First-principles data

With DFT-HSE06, we obtain for delafossite LaCuO2 (R-3m) (+2.4% biaxial strain in the (0001) plane) (remark: without LO-TO splitting) an ω_max(Γ) of 639 cm⁻¹. Measurements on unstrained LaCuO2 (3-layer polytype, R-3m) find a highest zone-centre phonon of 652 cm⁻¹ (powder, Raman). Calculations on Fr2CuAgTiS4 (C222) (-1% uniaxial strain along [010]) with DFT-PBEsol yield a volume of 25.9 Å3/atom. Calculations on La2Pd2Ge (Immm) with MACE-MPA-0 (machine-learned potential) (remark: without LO-TO splitting) yield an ω_max(Γ) of 146 cm⁻¹. With SCAN, we obtain for CuGa2AsSe2 (I-4m2) (on the lattice of CuGa2AsTe2) a theoretical band-gap energy of 0.00 eV. Calculations on tetragonal SiS2 (-4.5% uniaxial strain along [001], other dimensions held) with DFT-r2SCAN yield an average nearest-neighbor distance of 2.126 Å, a shortest bond length from S to its first coordination sphere of 2.126 Å and a longest S–X distance (X = first-shell neighbor) of 2.126 Å. Calculations on Cs6OPo2 (P-3m1) with DFT-r2SCAN yield a theoretical minimum direct energy gap of 1.912 eV. Calculations on MnPt8 (I4/mmm) (+6.75% shear strain between [100] and [001]) with vdW-DF-cx yield a total magnetic moment per atom of 0.48 μB/atom. With vdW-DF3-opt2, we obtain for MgTa2O6 (Amm2) a theoretical band-gap energy of 3.80 eV. Experimentally, MgTa2O6 (P42/mnm) has a band gap of 4.28 eV (absorption edge in optical transmission). Calculations on K2CuAuO4 (Amm2) with DFT-r2SCAN yield a conduction-band effective mass of 1.46 m₀. Calculations on Rb2TlI3 (Immm) (-0.75% biaxial strain in the (001) plane) with DFT-PBEsol yield a volume of 45.4 Å3/atom. Calculations on BaNbP2O8 (C2/m) (+2.25% uniaxial strain along [100]) with DFT-PBEsol yield a lowest optical-branch frequency at the BZ center (negative for an imaginary mode) of 50.64 cm⁻¹. Calculations on Rb2PdSSe (Imm2) with DFT-r2SCAN yield a lowest optical-branch frequency at the BZ center (negative for an imaginary mode) of 55.70 cm⁻¹, an average ε∞ of 5.381 and a static refractive index n(0) averaged over directions of 2.320. With r²SCAN0, we obtain for GaAlBAs3 (P3m1) (at 7.5 GPa) a theoretical minimum direct energy gap of 2.179 eV. With DFT-HSE06, we obtain for SrCdO2 (P4/mmm) a volume of 15.0 Å3/atom. With vdW-DF-cx, we obtain for HfPdAgCd (F-43m) a volume of 17.6 Å3/atom. With PBEsol on HSE06 bands + SOC, we obtain for ScInN2 (P4/nmm) (-0.75% biaxial strain in the (001) plane) a μe,⊥(300 K) along the strain-plane normal of 0.001 cm²/(V s) and a 300 K hole mobility in the direction normal to the strained plane of 0.340 cm²/(V s). Calculations on ZrRhNiCu (Pmmm) (+4.5% uniaxial strain along [001]) with DFT-HSE06 yield a lowest optical-branch frequency at the BZ center (negative for an imaginary mode) of 129.9 cm⁻¹. With vdW-DF-cx, we obtain for BN (P-6m2) (+1% uniaxial strain along [0001]) a lowest optical-branch frequency at the BZ center (negative for an imaginary mode) of 66.04 cm⁻¹. Calculations on Rh4NiPtAl6 (I4/mmm) with DFT-PBEsol (remark: without LO-TO splitting) yield an ω_max(Γ) of 376 cm⁻¹. Calculations on LuTaO4 (Cmcm) (on the lattice of LuVO4) with DFT-HSE06 yield a theoretical minimum direct energy gap of 5.863 eV. With DFT-HSE06, we obtain for Ti3Mo3Ge2Si (P-62m) a ΔHf of -0.58 eV per atom. Calculations on MgZn5SSe5 (Pm) with r²SCAN+D4 yield an orientationally averaged effective hole mass (harmonic average) of 0.341 m₀. Calculations on CaY4Se7 (Cm) with DFT-PBEsol yield a lowest optical-branch frequency at the BZ center (negative for an imaginary mode) of 43.22 cm⁻¹. With WC, we obtain for Ca3NAs (P6_3/mmc) a theoretical minimum direct energy gap of 0.468 eV.